Calculated properties

crystal, space group, case, experiment, functional, remark, highest zone-center phonon [cm-1]
HfCu, Pmma, -, -, DFT (PBEsol), without LO-TO splitting, 178
Bi3AlSe6, R3m, -, -, PET-OMAD-S+D3(BJ) (machine-learned potential), without LO-TO splitting, 312
4H-Ge, -, -0.8% uniaxial strain along [11-20], "unstrained Ge (diamond, Fd-3m): highest zone-centre phonon 300.6 cm⁻¹ (Raman)", DFT-LDA, without LO-TO splitting, 291
WHf, "P4/nmm, No. 129", -, -, DFT (PBEsol), without LO-TO splitting, 185
ZrSnSSe3, P3m1, at 2 GPa, -, HSE06+D3, without LO-TO splitting, 325
TiRhCo2, I4/mmm, at 4.5 GPa, -, r2SCAN meta-GGA, without LO-TO splitting, 268
BiSb3STe5, "Pm, No. 6", +1.2% uniaxial strain along [001], -, rVV10, "doubtful: differences from other cells or methods may come from unequal k-meshes, smearings or other settings; without LO-TO splitting", 166
PbSiTeO6, "P312, No. 149", on the lattice of PbGeTeO6, -, r2SCAN meta-GGA, without LO-TO splitting, 718
ordered Sn0.4Si0.1Ge0.5, "Cm, No. 8", -, -, r2SCAN meta-GGA, without LO-TO splitting, 367
Ni6CuNb, "Cmmm, No. 65", at 4 GPa, -, DFT (PBEsol), without LO-TO splitting, 291
GaBAsSb, "Cc, No. 9", -, -, DFT-LDA, without LO-TO splitting, 596
cubic SnNb3, -, -2% uniaxial strain along [111], -, r2SCAN meta-GGA, without LO-TO splitting, 209
Hg3SeTe2, "Imm2, No. 44", -, -, r2SCAN meta-GGA, without LO-TO splitting, 160
SnZnCu2S4, "I-42m, No. 121", -, "SnZnCu2S4 (I-4): highest zone-centre phonon 352 cm⁻¹ (single crystal, polarised Raman scattering)", PET-OMat-S (machine-learned potential), without LO-TO splitting, 326
NbB3, "R-3m, No. 166", on the lattice of MoB3, -, HSE06 hybrid DFT, without LO-TO splitting, 912
AuBa2P, "R-3m, No. 166", -, -, PBEsol+D3, without LO-TO splitting, 198
GaGe2P, "I-42d, No. 122", -, -, PET-OMat-S (machine-learned potential), without LO-TO splitting, 341
LuInSe2, R-3m, -, -, PET-OMat-S (machine-learned potential), without LO-TO splitting, 159
PbCdNa2, "F-43m, No. 216", -, -, PET-OMAD-S (machine-learned potential), without LO-TO splitting, 164
InTa3, "P4/mmm, No. 123", +2.4% biaxial strain in the (100) plane, -, rev-vdW-DF2, without LO-TO splitting, 173
Sr4SbPBr2, "I-4m2, No. 119", at 1 GPa, -, DFT (PBEsol), without LO-TO splitting, 254
Al2CO, "I-42d, No. 122", -2% uniaxial strain along [100], -, DFT (PBEsol), without LO-TO splitting, 808
hexagonal close-packed Sr, -, -, -, DFT (PBEsol), without LO-TO splitting, 96
CuSrLiF6, "P312, No. 149", +0.75% uniaxial strain along [1-100], -, DFT (PBEsol), without LO-TO splitting, 495